r²SCAN run on beta-gallium oxide (001) surface (C2/m, No. 12), 11.2 Å film finished: calculated min. direct gap = 1.932 eV [experiment: bulk Ga2O3 (β, C2/m): smallest direct gap 4.9 eV (ARPES)]
r²SCAN run on β-GaSe (P63/mmc), sheet, 3 layers finished: calculated min. direct gap = 1.788 eV [experiment: bulk GaSe (P63/mmc): smallest direct gap 1.97 eV (powder, diffuse reflectance)]
GGA-PBEsol run on TiGeO₄ (100) surface (Pmn2₁, No. 31), 4.4 Å film finished: calculated min. direct gap = 0.941 eV
HSEsol run on ZnO (zinc oxide), (10-10) facet, 11.2 Å film finished: calculated min. direct gap = 2.420 eV [experiment: bulk ZnO (P63mc): band gap 3.2 eV (300 K)]
PBE+D4 run on ordered In₀.₅Ga₀.₅N (11-20) surface (P3m1, No. 156), 6.7 Å film finished: calculated min. direct gap = 1.001 eV [experiment: In0.5Ga0.5N (alloy, wurtzite, P63mc): band gap 1.75 eV (film, 295 K, optical absorption)]
HSE06@PBE run on BaAg₂S₂ (11-20) surface (P-3m1, No. 164), 6.6 Å film finished: calculated min. direct gap = 2.139 eV
r²SCAN run on GeBi₂Se₂Te₂ (10-11) surface (R-3m, No. 166), 3.6 Å film finished: calculated min. direct gap = 0.315 eV
RPBE run on InGaAsSb (11-20) surface (R3m, No. 160), 6.6 Å film finished: calculated min. direct gap = 0.504 eV
LAK run on AlGaO₃ (11-20) surface (R3c, No. 161), 9.8 Å film finished: calculated min. direct gap = 2.901 eV [experiment: AlGaO3 (alloy, R-3c): band gap 6.45 eV (film, XPS energy-loss onset)]
PBE+D3(BJ) run on Bi₂Te₃ (bismuth telluride) (R-3m, No. 166), isolated sheet, 2 layers finished: calculated min. direct gap = 0.596 eV [experiment: bulk Bi2Te3 (R-3m): smallest direct gap 0.18 eV]
DFT-LDA run on ZrSiO₄ (zirconium silicate), thin film exposing the (001) face, about 8 Å thick finished: calculated min. direct gap = 4.068 eV
DFT-LDA run on ordered Hf₀.₅Zr₀.₅Se₂ (C2/m, No. 12) (remark: doubtful: the gap is so narrow that the bands may be crossed or inverted) finished: calculated min. direct gap = 0.019 eV
HSE06@PBE run on CdSnMoO₆ (P312, No. 149) finished: calculated min. direct gap = 3.839 eV
HSE run on ordered In₀.₅Al₀.₅N (110) surface (I-42d, No. 122), 10.0 Å film finished: calculated min. direct gap = 2.356 eV [experiment: In0.5Al0.5N (alloy, wurtzite, P63mc): optical gap 2.56 eV (film, sputtered on sapphire, degenerate n-type 10^20-10^21 cm-3, Burstein-Moss shifted)]
GGA-PBEsol run on 3C-silicon carbide (110) surface, 7.7 Å film, hydrogen-capped finished: calculated min. direct gap = 2.156 eV [experiment: bulk SiC (3C, F-43m): smallest direct gap 5.8 eV (X5v-X1c critical point transition, assigned with band calculation, reflectivity)]
GGA-PBE run on CdHfO₃ (cadmium hafnate) (R3c, No. 161), (11-20) facet, 11.0 Å film finished: calculated min. direct gap = 2.353 eV
DFT-LDA run on α-hafnium nitride chloride, isolated sheet, 2 layers finished: calculated min. direct gap = 2.142 eV [experiment: bulk HfNCl (R-3m): smallest direct gap 4.0 eV (powder, optical spectroscopy)]
HSE06@PBE run on LiAlO2 (P41212), (001) surface, 7.8 Å film finished: calculated min. direct gap = 5.461 eV
GLLB-SC run on wurtzite gallium phosphide (11-20) surface (P6₃mc, No. 186), 5.8 Å film finished: calculated min. direct gap = 2.639 eV [experiment: GaP (P63mc): band gap 2.19 eV (nanostructure, film, 10 K, photoluminescence excitation)]
GLLB-SC run on ScSb₃SeTe₅ (Cm, No. 8), isolated sheet, 1 layer finished: calculated min. direct gap = 1.386 eV
HSE run on BaCd2CTe (P3m1), (11-20) surface, 8.8 Å film finished: calculated min. direct gap = 1.200 eV
HSE06@PBE run on Al₃P₂As (010) surface (Imm2, No. 44), 5.9 Å film finished: calculated min. direct gap = 1.343 eV
HSE03 run on PbSnI₆ (R3, No. 146), isolated sheet, 1 layer finished: calculated min. direct gap = 1.397 eV
MS2 run on 1T-platinum diselenide (P-3m1, No. 164), isolated sheet, 2 layers finished: calculated min. direct gap = 0.941 eV
r²SCAN+D3(BJ) run on Hg3AsSe3SI (P63mc), sheet, 2 layers finished: calculated min. direct gap = 1.540 eV
HSE run on Ga2NP (Pmn21), (100) surface, 7.0 Å film finished: calculated min. direct gap = 2.963 eV
GGA-PBE run on ordered Ga₀.₂Al₀.₈As (Imm2, No. 44) finished: calculated min. direct gap = 1.500 eV
HSE06@PBE run on SnGeSiN₄ (010) surface (P2₁/m, No. 11), 4.7 Å film finished: calculated min. direct gap = 1.110 eV
HSEsol run on zuktamrurite (iron diphosphide), (010) facet, 16.9 Å film (remark: doubtful) finished: calculated min. direct gap = 1.348 eV
HSE06@PBE run on ordered Mg₀.₅Zn₀.₅O (11-20) surface (P3m1, No. 156), 8.2 Å film finished: calculated min. direct gap = 3.790 eV [experiment: Mg0.5Zn0.5O (alloy, P63mc): band gap 4.5 eV (film)]
HSEsol run on SrCdF₄ (11-20) surface (R-3m, No. 166), 7.9 Å film finished: calculated min. direct gap = 6.326 eV
HSE run on zinc-blende magnesium telluride (110) surface, 11.5 Å film finished: calculated min. direct gap = 3.236 eV [experiment: bulk MgTe (F-43m): band gap 3.5 eV (quoted in the Experimental column of Table 1)]